Simulation summary

Q: What does r²SCAN give for orthorhombic Cu2SO4 (cuprous sulfate) (Fddd)?
A: The computed least direct gap is 1.71 eV.

Q: What does r2SCAN+rVV10 give for orthorhombic BaLaGa (001) (Pmmn)?
A: The surface energy is 0.35 J/m².

Task: estimate the r²SCAN result for tetragonal Hf2Al (I4/mcm).
Answer: formation energy -0.31 eV per atom

Q: What does r2SCAN+rVV10 give for orthorhombic Ba3SnO (Imma)?
A: The density is 5.65 g/cm³, the cohesive energy is 4.27 eV/atom and the states at Fermi level is 0.022 per eV per atom.

Task: estimate the r²SCAN result for YCuPb (P63mc).
Answer: volume 22.4 Å³ per atom

Q: What does RPBE energies in a Boltzmann average over cells with 0 to 3 CO give for the iridium (111) facet at a temperature of 300 °C and a strain of −2%?
A: The CO coverage is 0.25 ML.

Q: What does r²SCAN give for monoclinic CaTeO4 (calcium tellurate) (P2/c)?
A: The volume is 13.2 Å³ per atom.
In experiments on CaTeO4 (Pna21), the volume is 16.87 Å³/atom (293 K, diffraction).

Task: estimate the PBE result for orthorhombic ReOs (Pmma).
Answer: volume 14.6 Å³ per atom

Q: What does PBEsol give for monoclinic Ce4H(NH2)3N4 (Pm)?
A: The formation energy is -0.88 eV per atom.

Q: What does r2SCAN+rVV10 give for cubic CsBaPt4 (111) (F-43m)?
A: The surface energy is 0.97 J/m².

Q: What does r2SCAN+rVV10 give for cubic NiIn2 (111) (Fm-3m) (no spin)?
A: The work function is 4.29 eV.

Task: estimate the HSE06+D3 result for monoclinic CsAs4O6F (C2/m).
Answer: computed least direct gap 4.60 eV and density 4.33 g/cm³

Q: What does r²SCAN give for trigonal Ba2Cu7Sb (P312)?
A: The volume is 21.1 Å³ per atom.

Q: What does r²SCAN give for rhombohedral Na3GaF6 (sodium hexafluorogallate) (R3)?
A: The formation energy is -3.01 eV per atom.

Q: What does r²SCAN give for monoclinic Ba2Pd2In (20-1) (C2/c)?
A: The surface energy is 0.59 J/m².

Q: What does HSE06 give for InN (indium(III) nitride)?
A: The computed least direct gap is 0.71 eV.
Experiment gives InN (P63mc) a band gap of 0.7 eV (photoluminescence).